Simulation summary

The (010) surface plane of MoFe (Cmme) (6.3 Å thick film) was studied in DFT-PBEsol, where its mean nearest-neighbour distance equals 2.524 Å, its extent of the slab's atomic coordinates along the surface normal equals 4.231 Å and its minimum atomic pair distance r_min equals 2.447 Å.
Within r2SCAN+rVV10, a neutral vacant Ge site in CaCl2-type GeO₂ (Pnnm) (biaxially strained by -1% in the (100) plane, supercell of 24 atoms, germanium-rich) (remark: doubtful: it includes the strain energy of another functional's geometry) is found to have a defect formation energy of 12.49 eV.
Within PET-MAD-S 1.6+D3(BJ) (machine-learned potential), Ga₃Al₃As₂PSb₃ (P31m) is found to have an isotropic shear modulus μ (Hill approximation) of 34.79 GPa, a polycrystalline Young's modulus (Hill) of 88.28 GPa, a highest Γ-point phonon frequency of the simulation cell of 373.4 cm-1, an excess enthalpy over a mechanical mixture of P3m1 GaAlAsSb and P3m1 GaAlPSb of -1.642 meV atom⁻¹, a Poisson's ratio (Hill) of 0.269 and a Vickers hardness (empirical model) of 5.254 GPa.
The (11-20) surface of WC-type NbN (P-6m2) (7.3 Å film) was studied in PET-MAD-S 1.6 (machine-learned potential), where its specific surface energy equals 3.32 J/m2.
MnIrB4 (Pmm2) was studied in DFT-PBEsol (remark: doubtful: it includes the strain energy of another functional's geometry), where its formation energy from the elements equals -0.30 eV atom⁻¹.
Within DFT-HSE06, marcasite FeS₂ is found to have a computed maximum bandgap in the neighbourhood of the Fermi energy of 2.216 eV and a computed energy gap between occupied and unoccupied states of 2.216 eV.
Within DFT-r2SCAN, CSi2 (C2/m) is found to have an electronic DOS in a window of about ±0.4 eV centered on the Fermi energy of 0.162 states/eV per atom.
diamond-cubic Ge was studied in DFT-PBE, where its volume equals 24.0 Å^3/atom. When Ge (Fd-3m) is measured, the volume is 22.63 Å³/atom (298 K, diffraction).
The (010) surface plane of monoclinic HfO₂ (5.2 Å thick film) was studied in DFT-PBEsol, where its mean nearest-neighbour distance equals 1.969 Å, its extent of the slab's atomic coordinates along the surface normal equals 4.136 Å and its minimum atomic pair distance r_min equals 1.920 Å.
Within DFT-PBEsol, the (001) surface plane of TaNb₂C₃ (Immm) (9.5 Å thick film) is found to have an electronic DOS in a window of about ±0.2 eV centered on the Fermi energy of 0.379 states/eV per atom.
Within DFT-r2SCAN, the (110) surface plane of IrRhAl₂ (P4/mmm) (8.4 Å thick film) is found to have an E_vac − EF of 5.02 eV.
As substituting for C (5-fold site) in rhombohedral Al4C3 (R-3m) (under +1.5% of biaxial strain in the (0001) plane, 1 in 12) was studied in DFT-PBEsol, where its energy of substitution equals 2.59 eV.
A thin film exposing the (110) face of YScN₂ (≈10-Å-thick layer, film plane {100} in the underlying cubic frame, outermost Y exchanged for Ga) was studied in DFT-PBEsol, where its E_vac − E_CBM equals 4.56 eV.
The (110) surface plane of Heusler MnNi₂Sn (6.3 Å thick film) was studied in DFT-PBEsol, where its E_vac − EF equals 4.57 eV.
Within PBE+D3, Ge incorporated on the Ga sublattice (site 4 of 4) in ordered GaSe₀.₅S₀.₅ (P3m1) (1-in-16 replacement) (remark: doubtful: the moment doesn't fit the electron count, so bands are partly filled on this k-mesh) is found to have a M_tot per cell of 0.554 Bohr magnetons and a maximum spin magnetic moment on a single atom of 0.119 Bohr magnetons.
Within DFT-HSE06, the (112̄0) surface plane of ZnGeN₂ (R3m) (9.7 Å thick film) is found to have a VBM depth below vacuum of 6.07 eV.